Computed values

HSE06 hybrid DFT run on AlGa2YN4 [Pm] finished: theoretical band gap = 2.60 eV
PBE0@PBE run on Ga3Te2Se [Cm], two-dimensional structure, layer number N = 1 finished: theoretical band gap = 2.86 eV [experimental value: Ga3Te2Se (alloy, C2/m): band gap = 1.78 eV (nanostructure, room-temperature photoluminescence)]
GW (G0W0 from PBE) run on NbAu3Se2S2 [Cmm2] finished: theoretical band gap = 0.91 eV
DFT-LDA run on AlSc5N6 [C2/m], (100)-oriented surface, thickness t = 20.1 Å (remark: doubtful: the gap is so narrow that the bands may be crossed or inverted) finished: theoretical band gap = 0.02 eV
DFT (PBE) run on Fe2BaPAs [I4mm] finished: theoretical band gap = 0.00 eV
r2SCAN meta-GGA run on Sc2Ga2SiO8 [C2/m] finished: theoretical band gap = 4.04 eV
HSE06@PBE run on Bi2Te3 [R-3m], two-dimensional structure, 2 monolayers finished: theoretical band gap = 0.84 eV [experimental value: Bi2Te3 (R-3m): band gap = 0.1 eV (film, 2 layers, Scanning tunnelling spectroscopy)]
DFT (PBEsol) run on B2CSe, sheet finished: theoretical band gap = 0.97 eV